Ta3Si4 (I4/mmm, tetragonal); WC; calculated band gap 0.00 eV
Ti2Mg2SrO7 (Imm2, orthorhombic), pressurized to 12 GPa; r2SCAN; min. optical phonon freq. at Γ (imag. as negative) -85.47 cm⁻¹; average high-frequency dielectric constant 4.836; directionally averaged long-wavelength refractive index 2.199
Cu5Ag (P4/mmm, tetragonal); optB88-vdW; atomic volume 12.9 Å^3/atom
barium yttrium tantalate (Ba2YTaO6) (C2/m, monoclinic); MGGAC (remark: doubtful); CBM effective mass 0.67 m_0
Al3BN2P2 (P-4m2, tetragonal); HISS; calculated smallest valence-to-conduction band gap at the same k-point 1.588 eV
Al4GaInN2As4 (Cm, monoclinic); BEEF-vdW; calculated band gap 0.00 eV
Al4LaY (F-43m, cubic); AM05+U; atomic volume 20.9 Å^3/atom
Zn3Te2O (Cmc21, orthorhombic); PET-MAD-S 1.6 (machine-learned potential); transverse acoustic velocity vT in polycrystalline form 2.273 km s⁻¹; θD from the mean sound velocity 272.8 K
La4N2S3 (C2/c, monoclinic), uniaxial strain ∥ [010]: -3%; r2SCAN; a 13.07 Å; b 9.826 Å; cell parameter along the c axis 6.642 Å; ρ_calc 5.293 g/cm^3; average nearest-neighbour interatomic distance 2.551 Å; shortest center-to-vertex distance in the N coordination polyhedron 2.354 Å
MgLi2Cl2Br2 (Cmmm, orthorhombic); PET-MAD-S 1.6 (machine-learned potential) (remark: without LO-TO splitting); maximum zone-center phonon frequency (no LO-TO splitting) 355 cm⁻¹
CsGeSb (P3m1, trigonal); HSE06; atomic volume 36.1 Å^3/atom
AuLuSSe (R-3m, rhombohedral); PBEsol (remark: doubtful); average high-frequency dielectric constant 11.98; directionally averaged long-wavelength refractive index 3.462
kesterite Cu2ZnSnSe4 (I-4), -2% uniaxial strain along [001]; r2SCAN+D3(BJ); atomic volume 22.6 Å^3/atom [measured: unstrained Cu2ZnSnSe4 (I-42m): volume 22.93 Å³/atom (diffraction)]
Cu2NaKSe2 (P-3m1, trigonal), (0001) in-plane biaxial strain of -1%; HSE06; min. optical phonon freq. at Γ (imag. as negative) 49.73 cm⁻¹
Hg4TeSe3 (P-43m, cubic); PBEsol+D3(BJ); enthalpy of mixing ΔH_mix from the F-43m end members HgTe and HgSe 7.564 meV per atom
GaAlAg2Se2Te2 (C2, monoclinic); r2SCAN+D3(BJ)-ATM; heat of formation -0.48 eV per atom
Mo3NbZr2 (R-3m, rhombohedral); PBEsol; heat of formation -0.11 eV per atom
Sc2LaCs3S6 (Cm, monoclinic); LDA; enthalpy of mixing ΔH_mix from the R3m end members CsScS2 and CsLaS2 18.67 meV per atom
TlInCd2F4Cl2 (I4mm), at 2 GPa; G0W0+BSE; refractive index at 589 nm including excitonic effects 1.903
AlKSbH (R3m, rhombohedral), +2% equibiaxial strain in (0001), other strain components zero; HSE06; calculated band gap 2.39 eV
CuCdTeF (P4/nmm, tetragonal); r2SCAN; N(E) within ~0.2 eV of EF 0.228 states/eV per atom
Mg2LaTaO6 (R-3); CAM-B3LYP; calculated band gap 9.08 eV
RhTi2Si2 (P4/mbm, tetragonal); r2SCAN; N(E) within ~0.2 eV of EF 0.495 states/eV per atom
In2Ag3PdZr2 (P-4m2, tetragonal); LAK (remark: doubtful: it includes the strain energy of another functional's geometry); heat of formation -0.17 eV per atom
Ti3N2 (R3m, rhombohedral); HSE06; calculated band gap 0.00 eV
wurtzite beryllium selenide, (11-20) in-plane biaxial strain of +1.5%; PET-OMat-S (machine-learned potential); atomic volume 17.8 Å^3/atom
corundum-type vanadium sesquioxide; r2SCAN; a 4.973 Å; cell parameter along the c axis 14.01 Å; ρ_calc 4.976 g/cm^3; average nearest-neighbour interatomic distance 1.970 Å; average distance between V and its 6 nearest neighbours 2.018 Å [measured: a = 4.933, c = 13.94 Å (α-Al2O3 type), density 4.98 g/cm³]
Ga2BaB2O7 (R32, rhombohedral); PBEsol; heat of formation -2.36 eV per atom
Cu2NiIr (Pmm2, orthorhombic); r2SCAN+rVV10; atomic volume 12.0 Å^3/atom
Ti2NiAg (P4/mmm), on the lattice of Sc2NiAg; vdW-DF-cx; calculated band gap 0.00 eV
Ni4Fe (Immm, orthorhombic), (100) in-plane biaxial strain of -1.5%; WC; magnetic moment 1.04 μB per atom [measured: unstrained Ni0.8Fe0.2 (alloy, Fm-3m): saturation moment per atom 1 μB]
In2Tl2Rb3CsTe4 (Pm, monoclinic); PET-OMat-S (machine-learned potential); min. optical phonon freq. at Γ (imag. as negative) 18.45 cm⁻¹